First-principles data

r2SCAN+rVV10 predicts that gray As [R-3m] has a mean atomic volume of 22 Å3/atom. As measured, it has a volume of 21.33 Å³/atom (78 K, diffraction).
r2SCAN gives Ag3 P1 S4 [Pmn21] a high-frequency dielectric constant of 6.43, a lowest zone-center optical phonon frequency of 24 cm-1 and a highest phonon frequency at Γ with the non-analytical term correction of 539 cm-1.
r2SCAN predicts that Ca1 Cu2 Sn2 [C2/m] has a mean atomic volume of 21 Å3/atom.
AMSET (on r2SCAN's bands) gives As1 Bi1 Se2 Te1 [R3m] a μ_n in the cell of 192.5 cm2/V·s and a hole mobility μ_p in the solar cell of 17.4 cm2/V·s.
r2SCAN predicts that the Bi5 O12 Ru2 (1 0 -1) surface [C2/m] has an IP of 4.4 eV.
AFQMC on cohesion (with the RPA's size correction) gives rock-salt BaS [Fm-3m] an AFQMC cohesive energy of 4.89 eV atom⁻¹ and a relative correlation contribution to the cohesive energy of 28 %. Experimentally, BaS (Fm-3m) has a cohesive energy of 226 kcal/mol (298 K).
r2SCAN+rVV10 gives monoclinic K3YF6 a modulus of rigidity of 14 GPa and an E of 38 GPa.
r2SCAN gives the N6 Ti1 Zr5 (11-21) surface [P63/mcm] a surface formation energy of 2.2 J m-2.